Simulation summary

In2NiZr6 [P-62m] by DFT-PBEsol → density of states within about 0.2 eV of the Fermi energy 1.279 states/eV per atom
Cl4CsK2Rb [P2/m] by PET-MAD-S 1.6 (machine-learned potential) → polycrystalline shear modulus in the Voigt-Reuss-Hill approximation 9.52 GPa, polycrystalline Young's modulus (Hill) 23.95 GPa, isotropic Poisson ratio (VRH) 0.258, longitudinal acoustic velocity (polycrystalline average) 3.357 km/s, shear sound speed (polycrystalline) 1.917 km/s, Debye temperature from elastic wave velocities 193.7 K
matlockite-type BaFI by DFT-PBEsol → static dielectric constant κ 10 [lab value: static permittivity = 8.8]
CaO8P2Ti [C2/m], +2.4% biaxial strain in the (100) plane by DFT-r2SCAN → median optical excitation energy 9.074 eV, strain energy per atom 8.043 meV/atom, average of the two in-plane principal stresses (tension taken as positive) 4.619 GPa
CdScAlS2Te2 [C2] by PET-OMat-S (machine-learned potential) → incompressibility 25 GPa
CaIn2O6Si [Cc], -3.6% biaxial strain in the (001) plane, other dimensions held by r²SCAN0 → computed direct band gap 5.189 eV
Heusler Co2FeGa, +0.8% biaxial strain in the (001) plane by DFT-PBEsol → computed band gap 0.0 eV [lab value: unstrained Co2FeGa (Fm-3m): band gap = 0 eV (metallic, no gap)]
MnCoZn6 [Fm-3m] by WC → density of states within about 0.2 eV of the Fermi energy 0.504 states/eV per atom, degree of spin polarisation around E_F -19.15 %, highest spin moment of any atom 2.399 Bohr magnetons
Ag4AlSc5 [P4/mmm], +0.75% biaxial strain in the (100) plane by TM → density of states within about 0.2 eV of the Fermi energy 0.740 states/eV per atom
BaCu2O3 [Cmmm], +0.5% biaxial strain in the (001) plane by DFT-r2SCAN → unit-cell edge length a 4.001 angstrom, lattice parameter b 11.64 angstrom, unit cell dimension c 3.871 angstrom, crystallographic density D_x 5.754 g/cm3, average nearest-neighbor distance 2.036 angstrom, shortest Ba nearest-neighbour distance 2.783 angstrom
Mg3Se2Te [Immm], +2% biaxial strain in the (010) plane, other dimensions held by DFT (LDA) → computed band gap 0.6 eV
Al2As6BGaIn2 [P1], Cm order with 30% unlike pairs by DFT-HSE06 → computed band gap 0.8 eV